DFT results

Calculations on Ta2Re7 (P-3m1) with MACE-MPA-0 (machine-learned potential) yield a bulk modulus B0 of 348 GPa.

Calculations on Fr2NiH4 (I4/mmm) (at 4.5 GPa) with r²SCAN+rVV10 yield a volume per atom of 19 Å^3/atom.

With HISS+SOC, we obtain for Sr2Pt3ZnSb4 (P-4m2) an electronic DOS in a window of about ±0.2 eV centered on the Fermi energy of 0.236 states/eV per atom.

Calculations on cubic cesium potassium yttrium bromide Cs₂KYBr₆ (Fm3̄m) ((001) biaxial strain, ε = +2.4%) with evGW0+BSE yield a binding energy of the first direct exciton of 1.504 eV, an optical gap (lowest bright exciton) of 5.672 eV and a real part of the complex refractive index at 589 nm with excitonic effects of 1.722.

With DFT (r2SCAN), we obtain for orthorhombic NaSbTe₂ (Fdd2) (remark: doubtful: the cells may differ in a second way, such as a distortion that only some of them made, so their differences needn't come from the stated change) a calculated bandgap of 0.9 eV. Experimentally, NaSbTe2 (alloy, Fm-3m) has a band gap of 0.47 eV.

Calculations on monoclinic FeAg₂SiS₄ (Pc) (moments alternating up-down-up-down) with DFT (r2SCAN) yield a largest atomic spin magnetic moment of 3.305 Bohr magnetons and a relative energy ΔE (FM start = 0) of -6.303 meV per Fe atom.

With MACE-MPA-0 (machine-learned potential), we obtain for rhombohedral gadolinium thallium sulfide GdTlS₂ (R3̄m) a formation energy per atom of -1.5 eV per atom.

With MACE-MPA-0 (machine-learned potential), we obtain for trigonal ordered GaSb₀.₅P₀.₅As (P3m1) (remark: without LO-TO splitting) a highest-frequency Γ mode without LO–TO splitting of 350 cm^-1.

With DFT-PBEsol, we obtain for CsAgAu2Se2 (C2/m) (-1.6% biaxial strain in the (001) plane) an average electron effective mass of 0.42 mₑ.

Calculations on tetragonal CsGeN (P4/nmm) with r²SCAN-L yield a volume per atom of 32 Å^3/atom.

With DFT (r2SCAN), we obtain for HfZrTi2Fe2Ru2 (P-4m2) an electronic DOS in a window of about ±0.2 eV centered on the Fermi energy of 0.226 states/eV per atom, a Voigt–Reuss–Hill shear modulus of 96.87 GPa, an aggregate Young's modulus Y (VRH) of 249.8 GPa, a stiffness matrix element C11 of 319.6 GPa, a stiffness matrix element C12 of 168.8 GPa and a stiffness matrix element C13 of 104.6 GPa.

With evGW@r²SCAN, we obtain for C11H17NO3 (P1) a calculated bandgap of 8.6 eV.

Calculations on orthorhombic intermetallic AuAgPdSn (Ama2) with DFT (r2SCAN) yield a volume per atom of 18 Å^3/atom.

Calculations on SrZrO3 (Cmcm) (+3.6% shear strain between [100] and [001]) with DFT (r2SCAN) (remark: doubtful) yield a hole effective mass (harmonic mean over directions) of 1.840 mₑ.

Calculations on orthorhombic intermetallic TiWCo₅Pt (Pmm2) with DFT (r2SCAN) yield a bulk modulus B0 of 270 GPa.

With DFT-PBEsol, we obtain for trigonal intermetallic Ta₄V₅ (P3̄m1) (at the lattice parameters of Ta₄Nb₅) a magnetic moment per atom of 0.0 Bohr magnetons per atom.

With DFT (r2SCAN), we obtain for tetragonal intermetallic UIrGa₅ (P4/mmm) (ε = +1.5% along [100], all other strain components zero) (remark: without LO-TO splitting) a highest-frequency Γ mode without LO–TO splitting of 244 cm^-1.

With rVV10, we obtain for trigonal TiZr₂S₂Se₄ (P3m1) ((0001) biaxial strain, ε = -2%) an electronic DOS in a window of about ±0.2 eV centered on the Fermi energy of 0.202 states/eV per atom, an energy relative to the unstrained structure of 7.666 meV/atom and a mean in-plane stress (negative in compression) of -2.689 GPa.

With vdW-DF-C09, we obtain for hexagonal lithium tantalum oxide LiTaO₂ (P6₃/mmc) a bulk modulus B0 of 178 GPa.

With DFT-PBEsol, we obtain for Ag2HfTeO6 (Fm-3m) an average electron effective mass of 0.29 mₑ.

With DFT (LDA), we obtain for monoclinic tin rhenium sulfide SnReS₄ (P2/m) an electronic DOS in a window of about ±0.2 eV centered on the Fermi energy of 0.642 states/eV per atom.

Calculations on trigonal strontium metavanadate (P3̄1m) with B3LYP yield a calculated lowest direct band-gap energy E_dir of 3.364 eV.

Calculations on NaLa2TaO6 (P21/c) (+0.8% biaxial strain in the (100) plane) with PET-OMat-S (machine-learned potential) yield a volume per atom of 14 Å^3/atom.

Calculations on monoclinic intermetallic Fe₂Pt₂PdNi₂ (C2/m) (ε = +1% along [001], all other strain components zero) with BEEF-vdW yield an electronic DOS in a window of about ±0.2 eV centered on the Fermi energy of 0.851 states/eV per atom, a spin polarization near the Fermi level of -61.99 % and a largest atomic spin magnetic moment of 2.892 Bohr magnetons.

With PET-OMAD-S (machine-learned potential), we obtain for hexagonal barium selenide (P6₃/mmc) a volume per atom of 35 Å^3/atom. Experiment gives BaSe (Fm-3m) a volume of 35.94 Å³/atom (diffraction).

With DFT (r2SCAN), we obtain for kotulskite (palladium monotelluride) (strained +3.38% in shear between [11̄00] and [0001]) an electronic DOS in a window of about ±0.2 eV centered on the Fermi energy of 0.499 states/eV per atom, an average band velocity magnitude at EF of 5.895 10⁵ m/s, an energy relative to the unstrained structure of 1.272 meV/atom and a τ of 0.545 GPa.

Calculations on Ti2Ag3 (P4/nmm) with DFT (LDA) (remark: doubtful: it includes the strain energy of another functional's geometry) yield a formation energy per atom of 0.0 eV per atom.

Calculations on tetragonal CuBaPSe₄ (I4̄) (at the lattice parameters of BaCuPS₄) with DFT-PBEsol yield a calculated bandgap of 1.0 eV.

With DFT (r2SCAN), we obtain for wurtzite BeTe (P63mc) a stiffness matrix element C13 of 21.37 GPa, a stiffness matrix element C33 of 140.2 GPa, a stiffness matrix element C44 of 35.06 GPa, a Poisson's ratio from the Hill-averaged bulk and shear moduli of 0.213, a speed of sound (longitudinal, polycrystalline) of 4.814 km s⁻¹ and an isotropic aggregate VS of 2.907 km s⁻¹.

With DFT (r2SCAN), we obtain for RbCuCrTe2 (I-4m2) a magnetic moment per atom of 0.8 Bohr magnetons per atom.

With SevenNet-0 (machine-learned potential), we obtain for tetragonal intermetallic Ti₄NbCo₅ (P4/mmm) a formation energy per atom of -0.4 eV per atom.

With HSE06+D3, we obtain for orthorhombic nitrogen (Immm) (at 6 GPa) a length of lattice vector a of 3.165 angstrom, a length of lattice vector b of 4.150 angstrom, a D_calc of 1.683 g/cm³, an average distance from each atom to its closest neighbor of 1.100 angstrom, a shortest N nearest-neighbour distance of 1.100 angstrom and a longest N–neighbour distance in the first coordination sphere of 1.100 angstrom. Experiment gives N2 (solid, Pa-3) at ambient pressure a density of 1.026 g/cm³ (solid, low temperature).